Calculated properties

Ti2SnO6 (Pbcn), temperature: 300, grain: 20 by HSE06 => κ_ph at 300 K along the most thermally conductive direction, from the BTE at the HSE06 level 7.55 W/m·K, average isotopically pure lattice thermal conductivity at 300 K (BTE, HSE06) 6.60 W/m·K, τ_4ph⁻¹/τ_tot⁻¹ for heat-carrying phonons at T = 300 K (HSE06, Boltzmann equation) 5.1 %, MFP below which phonons contribute 50% of κ_lat at 300 K (HSE06, BTE) 48.7 nm, κ_ph(300 K) along a from HSE06 Boltzmann transport calculations 6.26 W/m·K, BTE-calculated LTC along the b axis at 300 K using HSE06 5.73 W/m·K
Ta2Mo2C3 (R-3m) by r²SCAN => atomic volume 11.8 A^3/atom
K4BeP2 (R-3m) by r2SCAN+rVV10 => net magnetic moment μ 0.00 μB per atom
MgAs2 (C2/m) by r²SCAN => TDDFT reflectance at 58.4 nm 4.6 %, TDDFT reflectance at 30.4 nm 0.12 %, TD-DFT optical penetration depth δ_p at λ = 58.4 nm 52.6 nm, TD-DFT optical penetration depth δ_p at λ = 30.4 nm 79.5 nm
Hf2Ge(211) slab (#140) by r²SCAN => E_vac − E_F 4.20 eV
holmium scandate (HoScO3) (#62) by HSE06 (remark: 4f levels left out) => calculated energy gap 6.40 eV; vs experiment: HoScO3 (Pnma): band gap 5.95 eV (film, ellipsometry)
BiCs3O3 (#198) by r2SCAN+rVV10 => bulk modulus 21 GPa
Sb4O5Cl2(100) slab (#14) by r2SCAN+rVV10 => ionization energy 6.83 eV
stannite-type copper magnesium tin sulfide by HSE06 => calculated energy gap 1.51 eV; vs experiment: band gap 1.6 eV
Ni2BaF6 (#162) by r²SCAN => atomic volume 15.1 A^3/atom
zinc telluride (ZnTe) by r2SCAN+rVV10 => maximum acousto-optic figure of merit M_2 for longitudinal waves 11.83 10⁻¹⁵ s³/kg, maximum Brillouin figure of merit n⁷p²/(ρv) 36.0 10⁻⁹ m² s/kg, dn_avg/dP -3.68 10⁻³ per GPa, maximum stress-optic coefficient 32.37 per TPa
lutetium oxyselenide (Lu2O2Se) (#164) by r²SCAN => net magnetic moment μ 0.00 μB per atom
HfPbS3 (#62), temperature: 300, carriers: holes, doping: 19 by phonons at Γ and the response to a field (r2SCAN+rVV10) => static dielectric constant used in AMSET 25.0, effective POP energy 26 meV
Nd6TaO12 (P-1) by r2SCAN with the gap of HSE06, with independent particles => imaginary part of the film's refractive index at 193 nm 0.43, index of refraction of the film at 193 nm 2.73
Sr2Ta2O7 (Fd-3m), (211) surface by r²SCAN => surface energy per unit area 1.18 J m⁻²
MnFe2Co (I4/mmm) by r²SCAN => formation energy from the elements 0.04 eV atom⁻¹
DyNi4Si (Cmmm), (010) surface, no spin by r²SCAN => surface energy per unit area 2.04 J m⁻²
GaAuSr(101) slab (#62) by r²SCAN => E_vac − E_F 2.40 eV
OsCoMn6(221) slab (#65) by r²SCAN => surface energy per unit area 2.08 J m⁻²
InCdAgS3 (#8) by a model fitted to full electron-phonon transport (PBEsol, on bands fitted to HSE06's, with spin-orbit coupling) (remark: not converged) => peak directionally averaged thermoelectric power factor for holes, predicted by a model fit to full matrix elements 11 μW/(cm K²)
ScMnBi2O6 (#15), temperature: 300, mass of: Bi, mass: 45.0 by Boltzmann equation in r2SCAN, with Bi's mass set to 45 (remark: without scattering by spins) => κ_L along b at 300 K (r2SCAN, phonon BTE, modified mass for one element) 2.53 W/m·K, κ_ph ∥ c (300 K, phonon BTE, DFT-r2SCAN, modified mass for one element) 3.45 W/m·K
NbLi7O6 (#146) by HSE06 => calculated smallest valence-to-conduction band separation at the same k-point 5.70 eV, calculated band gap including spin-orbit coupling 5.47 eV, calculated density 3.10 g/cm^3, formation energy ΔE_cp relative to the most competing phases 37 meV/atom
VFeSbO6 (#102) by r2SCAN+U => bulk modulus 226 GPa
NaTi2N3 (I4/mmm) by r²SCAN => atomic volume 12.3 A^3/atom
ScSbTe (#62) by HSE06 => calculated energy gap 0.29 eV
Al3MgCa (#119) by r²SCAN => formation energy from the elements -0.20 eV atom⁻¹
TaGe (Pnma) by linear response in r2SCAN => electron-phonon coupling strength 1.60
Al2Fe3Si3O12 (#230) by r2SCAN+U (remark: the magnetic order is undecided) => largest site-resolved magnetic moment 3.56 Bohr magnetons, volume magnetization μ_0M 0.00 T, ferromagnetic stabilization energy relative to the lowest competing magnetic order -2 meV per magnetic atom
HgAg2SiS4 (#33) by HSE06 => calculated smallest valence-to-conduction band separation at the same k-point 1.97 eV
AlTa6C4 (#63) by r²SCAN => bulk modulus 255 GPa
Zn2CaO3 (#36) by r²SCAN => bulk modulus 120 GPa
Al10Si2O19 (#6) by r²SCAN => r2SCAN electronic dielectric constant 2.64